orthorhombic BiLi₄Rb₂Sb [Pmm2, orthorhombic] was studied in DFT (LDA), where its calculated largest energy gap near the Fermi level equals 0.463 eV and its calculated HOMO-LUMO energy gap ΔEHL equals 0.463 eV.
Within DFT (r2SCAN), a neutral sulfur vacancy (V_S) (next to 1 Cu, 1 Ga and 2 Mn) in triclinic CuGaMnS₃ [P1, triclinic] (supercell of 36 atoms) is found to have a calculated largest energy gap near the Fermi level of 0.837 eV and a calculated HOMO-LUMO energy gap ΔEHL of 0.837 eV.
Within hybrid DFT (HSE06), antimony incorporated on the indium sublattice (Sb_In) in CuAu-ordered copper indium disulfide [P-4m2, tetragonal] (25% Sb doping) is found to have a calculated largest energy gap near the Fermi level of 0.627 eV and a calculated HOMO-LUMO energy gap ΔEHL of 0.627 eV. Experiment gives undoped CuInS2 (I-42d) a band gap of 1.5 eV (optical absorption and thermoreflectance).
Within DFT (r2SCAN), phosphorus incorporated on the sulfur sublattice (P_S) (site 1 of 3) in hexagonal AlBeLa₃S₇ [P6₃, hexagonal] (site fraction 1/28) is found to have a calculated largest energy gap near the Fermi level of 2.021 eV and a calculated HOMO-LUMO energy gap ΔEHL of 0.000 eV.
Within hybrid DFT (HSE06), gallium incorporated on the zinc sublattice (Ga_Zn) (site 3 of 4) in orthorhombic MgO₃Zn₂ [Amm2, orthorhombic] (site fraction 1/8) is found to have a calculated largest energy gap near the Fermi level of 2.314 eV and a calculated HOMO-LUMO energy gap ΔEHL of 0.000 eV. In experiments on MgO3Zn2 (alloy, P63mc), the band gap is 3.99 eV (film, optical transmission).
Within DFT (PBEsol), triclinic Al₂As₆Ga₃In [P1, triclinic] is found to have a calculated largest energy gap near the Fermi level of 0.360 eV and a calculated HOMO-LUMO energy gap ΔEHL of 0.360 eV.
Within r2SCAN0, rhombohedral CdMgO₇Zn₅ [R3m, rhombohedral] is found to have a calculated largest energy gap near the Fermi level of 2.958 eV and a calculated HOMO-LUMO energy gap ΔEHL of 2.958 eV.
Within PBEsol+D3(BJ), InGaAl5P7 [R3m] is found to have a calculated largest energy gap near the Fermi level of 0.998 eV and a calculated HOMO-LUMO energy gap ΔEHL of 0.998 eV.
Iodine incorporated on the arsenic sublattice (I_As) (6-fold site) in monoclinic As₂BaO₆ [C2/c, monoclinic] (site fraction 1/8) was studied in BLYP, where its calculated largest energy gap near the Fermi level equals 2.688 eV and its calculated HOMO-LUMO energy gap ΔEHL equals 2.688 eV.
Within DD-RSH-CAM, arsenic incorporated on the bismuth sublattice (As_Bi) in bismuth platinate pyrochlore (site fraction 1/8) is found to have a calculated largest energy gap near the Fermi level of 2.366 eV and a calculated HOMO-LUMO energy gap ΔEHL of 2.366 eV.
Sulfur incorporated on the oxygen sublattice (S_O) (site 4 of 4) in tetragonal Cs₂O₁₃V₅ [I4mm, tetragonal] (site fraction 1/26) was studied in DFT (PBEsol) (remark: doubtful), where its calculated largest energy gap near the Fermi level equals 1.260 eV.
Within hybrid DFT (HSE06), magnesium incorporated on the indium sublattice (Mg_In) in spinel cadmium indium oxide (6.25% Mg doping) is found to have a calculated largest energy gap near the Fermi level of 2.193 eV, a calculated HOMO-LUMO energy gap ΔEHL of 0.205 eV, a net magnetic moment of the simulation cell (spin only) of 1 Bohr magnetons and a largest on-site spin moment of 0.122 Bohr magnetons.
Phosphorus incorporated on the tellurium sublattice (P_Te) (2-fold site) in tetragonal Ga₂Te₃ (gallium sesquitelluride) [I4₁md, tetragonal] (site fraction 1/18) was studied in PBE0, where its calculated largest energy gap near the Fermi level equals 1.397 eV, its calculated HOMO-LUMO energy gap ΔEHL equals 1.397 eV, its net magnetic moment of the simulation cell (spin only) equals 1 Bohr magnetons and its largest on-site spin moment equals 0.483 Bohr magnetons. In the lab, undoped Ga2Te3 (sphalerite, F-43m) shows a band gap of 1.35 eV (298 K).
A neutral phosphorus vacancy (V_P) (site 1 of 2) in monoclinic ordered AlP₀.₆As₀.₄ [C2, monoclinic] (supercell of 30 atoms) was studied in DFT (r2SCAN), where its calculated largest energy gap near the Fermi level equals 0.925 eV and its calculated HOMO-LUMO energy gap ΔEHL equals 0.535 eV.
A neutral rhodium vacancy (V_Rh) in tetragonal O₄RhSb [I4₁md, tetragonal] (supercell of 24 atoms) was studied in MS-PBEl, where its calculated largest energy gap near the Fermi level equals 0.885 eV and its calculated HOMO-LUMO energy gap ΔEHL equals 0.000 eV.
monoclinic ordered Cd₀.₈Hg₀.₂S₀.₆Se₀.₄ [Cm, monoclinic] was studied in hybrid DFT (HSE06), where its calculated largest energy gap near the Fermi level equals 1.258 eV and its calculated HOMO-LUMO energy gap ΔEHL equals 1.258 eV.
Within r2SCAN+SOC, platinum incorporated on the titanium sublattice (Pt_Ti) in titanium(IV) oxide-II [Pbcn, orthorhombic] (site fraction 1/8) is found to have a calculated largest energy gap near the Fermi level of 1.753 eV and a calculated HOMO-LUMO energy gap ΔEHL of 1.753 eV. In the lab, TiO2 (Pbcn) shows a band gap of 3.18 eV (powder, nanostructure, valence-loss EELS and UV-VIS diffuse reflectance).
Within hybrid DFT (HSE06), cobalt incorporated on the platinum sublattice (Co_Pt) in monoclinic FePtSb₆ [C2/m, monoclinic] (site fraction 1/4) (remark: doubtful: the run may have ended in a false, metastable or unconverged electronic or spin state) is found to have a calculated largest energy gap near the Fermi level of 0.522 eV, a calculated HOMO-LUMO energy gap ΔEHL of 0.522 eV, a net magnetic moment of the simulation cell (spin only) of 1 Bohr magnetons and a largest on-site spin moment of 1.007 Bohr magnetons.
Within hybrid DFT (HSE06), La3NiInS7 [P63] (remark: not the ground state) is found to have a calculated largest energy gap near the Fermi level of 2.668 eV, a calculated HOMO-LUMO energy gap ΔEHL of 2.668 eV and a largest on-site spin moment of 1.516 Bohr magnetons.
orthorhombic ZrW₂O₈ (zirconium tungstate) [Pmn2₁, orthorhombic] was studied in r2SCANh, where its calculated largest energy gap near the Fermi level equals 4.772 eV and its calculated HOMO-LUMO energy gap ΔEHL equals 4.772 eV. When ZrW2O8 (P213) is measured, the band gap is 4.0 eV (powder).
Within DFT (LDA), In substituting for Pb in PbSnS2 [P21/c] (1 in 8) is found to have a calculated largest energy gap near the Fermi level of 0.567 eV and a calculated HOMO-LUMO energy gap ΔEHL of 0.000 eV. In experiments on undoped PbSnS2 (Pnma), the optical gap is 1.05 eV.
A neutral tellurium vacancy (V_Te) (site 3 of 4) in orthorhombic ordered Cd₀.₁₂₅Zn₀.₈₇₅Se₀.₂₅Te₀.₇₅ [Pmm2, orthorhombic] (supercell of 32 atoms) was studied in PBEsol0, where its calculated largest energy gap near the Fermi level equals 1.965 eV and its calculated HOMO-LUMO energy gap ΔEHL equals 1.965 eV.
Within DFT (r2SCAN), a neutral cadmium vacancy (V_Cd) (site 4 of 6) in monoclinic Cd₃SeTe₂ [Cm, monoclinic] (supercell of 36 atoms) is found to have a calculated largest energy gap near the Fermi level of 1.131 eV and a calculated HOMO-LUMO energy gap ΔEHL of 0.000 eV.
Gold incorporated on the cadmium sublattice (Au_Cd) (site 1 of 4) in monoclinic Cd₄Mg₃S₆Se [Cm, monoclinic] (site fraction 1/8) was studied in DFT (r2SCAN), where its calculated largest energy gap near the Fermi level equals 1.570 eV and its calculated HOMO-LUMO energy gap ΔEHL equals 0.142 eV.
Within hybrid DFT (HSE06), In substituting for Ge in LiNbO3-type ZnGeO3 [R3c] (1 in 8) (remark: doubtful: the run may have ended in a false, metastable or unconverged electronic or spin state) is found to have a calculated largest energy gap near the Fermi level of 3.475 eV.
triclinic AlGa₅PSb₅ [P1, triclinic] was studied in r2SCAN50, where its calculated largest energy gap near the Fermi level equals 2.228 eV and its calculated HOMO-LUMO energy gap ΔEHL equals 2.228 eV.
Within hybrid DFT (HSE06), arsenic incorporated on the antimony sublattice (As_Sb) in orthorhombic ordered In₀.₅Al₀.₅P₀.₅Sb₀.₅ [P222₁, orthorhombic] (25% As doping) is found to have a calculated largest energy gap near the Fermi level of 0.885 eV and a calculated HOMO-LUMO energy gap ΔEHL of 0.885 eV.
A neutral cadmium vacancy (V_Cd) (next to 2 Se and 2 Te) in monoclinic ordered Mg₀.₅Cd₀.₅Se₀.₇₅Te₀.₂₅ [Cm, monoclinic] (supercell of 32 atoms) was studied in rVV10, where its calculated largest energy gap near the Fermi level equals 1.012 eV and its calculated HOMO-LUMO energy gap ΔEHL equals 1.012 eV.
Within hybrid DFT (HSE06), a neutral nitrogen vacancy (V_N) in tetragonal N₂NaTa [I-42d, tetragonal] (supercell of 32 atoms) is found to have a calculated largest energy gap near the Fermi level of 1.841 eV, a calculated HOMO-LUMO energy gap ΔEHL of 0.530 eV, a net magnetic moment of the simulation cell (spin only) of 1 Bohr magnetons and a largest on-site spin moment of 0.084 Bohr magnetons.
Within TM, iridium incorporated on the vanadium sublattice (Ir_V) in monoclinic lanthanum orthovanadate (site fraction 1/4) (remark: doubtful) is found to have a calculated largest energy gap near the Fermi level of 1.431 eV. Experiment gives undoped LaVO4 (monoclinic monazite, P21/c) a band gap of 3.4 eV (powder, 300 K, diffuse reflectance).
Pb substituting for In (site 1 of 2) in InGaPAs [P2] (1 in 6) was studied in DFT (r2SCAN), where its calculated largest energy gap near the Fermi level equals 0.243 eV and its calculated HOMO-LUMO energy gap ΔEHL equals 0.000 eV.
Within hybrid DFT (HSE06), magnesium incorporated on the copper sublattice (Mg_Cu) in monoclinic AgCuNa₄P₂ [C2/m, monoclinic] (site fraction 1/4) is found to have a calculated largest energy gap near the Fermi level of 1.048 eV and a calculated HOMO-LUMO energy gap ΔEHL of 0.000 eV.